DFT results

NiCoIr2O6 [Pmn21] by r2SCAN+U -> net magnetization 0.00 μB/atom
TeO2 [P21/c] by r2SCAN+D4 -> incompressibility 29 GPa [experiment: TeO2 (paratellurite, P41212): bulk modulus 43.7 GPa (298 K, adiabatic)]
Ta<sub>2</sub>IrSi (tantalum iridium silicide) [P4<sub>2</sub>/n], (100)-oriented surface by r²SCAN -> surface energy per unit area 2.25 J m⁻²
K2Pt3TiCl12 [P-1], (011) surface by r²SCAN -> surface energy per unit area 0.06 J m⁻²
Hf<sub>3</sub>WN<sub>6</sub> (hafnium tungsten nitride) [R3] by r²SCAN -> ρ 10.94 g/cc, decomposition energy (negative if stable) 76 meV/atom, atomisation energy per atom 6.98 eV per atom
Ge3C3Sb2 [P3m1] by r2SCAN+rVV10 -> atomic volume 21.6 Å³/atom
AlWO<sub>4</sub> (aluminum tungsten oxide) [C2/m] by AFQMC on the volume (with the RPA's size correction) -> V<sub>AFQMC</sub> 9.88 Å³/atom, volume correction ΔV/V from AFQMC -0.2 %, auxiliary-field QMC bulk modulus B 272 GPa [experiment: volume 9.78 Å³/atom (diffraction)]
intermetallic ZrTiMnFe<sub>3</sub> [R3m], double counting: fixed, bands: r2scan, kelvin: 600 by r2SCAN+DMFT at 600 K with a fixed double counting, paramagnetic -> gap in the paramagnetic DMFT spectral function 0.0 eV, maximum single-axis long-lived local moment of the paramagnetic phase from DMFT 1.04 Bohr magnetons, largest unscreened (instantaneous) local moment along one axis within DMFT 2.30 Bohr magnetons